crystal, space group, case, theory, result, lab value
trigonal CdInS2Cl, "P3m1, #156", spin-unpolarized, rev-vdW-DF2, average volume per atom 23.0 Å3/atom, -
cubic Cs2BaOsO6, "Fm-3m, #225", -, DD-r2SCANH with spin-orbit coupling, Eg^dir − Eg (DD-r2SCANH) 0.02 eV, -
Pm2Nb3O10, I4/mmm, -, r2SCAN, ρ 6.51 g/cc; decomposition energy ΔEd (compound minus competing phases) 205 meV per atom; N(EF) 0.10 per eV per atom, -
LiSrAs, Pnma, -, r2SCAN, average volume per atom 23.2 Å3/atom, "volume = 23.13 Å³/atom (295 K, diffraction)"
monoclinic Ag3VF6, "C2/m, #12", -, r2SCAN+U, ρ 5.47 g/cc; decomposition energy ΔEd (compound minus competing phases) 85 meV per atom, -
cubic KAu, "Fm-3m, #225", -, rev-vdW-DF2, total magnetic moment per atom 0.00 μB/atom, -
tetragonal CsCa4Bi3, "P4/mmm, #123", -, HSE06, theoretical minimum direct band gap 0.93 eV, -
cubic Tl3NbS4, "I-43m, #217", -, HSEsol, theoretical minimum direct band gap 3.06 eV; ρ 6.30 g/cc; decomposition energy ΔEd (compound minus competing phases) 5 meV per atom, band gap = 2.58 eV
monoclinic HgAu2Se2, "C2/m, #12", -, r2SCAN+rVV10, ρ 10.12 g/cc; decomposition energy ΔEd (compound minus competing phases) 26 meV per atom; atomisation energy per atom 2.87 eV per atom; N(EF) 0.01 per eV per atom, -
Li2Mn2Hg13O3, Pm, -, r2SCAN, maximum on-site magnetic moment 3.88 μB; magnetic polarization J 0.01 T; absolute DOS spin polarization at EF 16 %; E(lowest non-FM order) − E(FM) -97 meV per magnetic atom, -
cubic TiVC2, "Fd-3m, #227", -, r2SCAN, theoretical band-gap energy 0.00 eV, -
orthorhombic GaTeCl, "Pnnm, #58", -, PBE, ρ 3.89 g/cc; decomposition energy ΔEd (compound minus competing phases) -41 meV per atom; atomisation energy per atom 2.90 eV per atom, GaTeCl (phase not stated): density = 4.17 g/cm³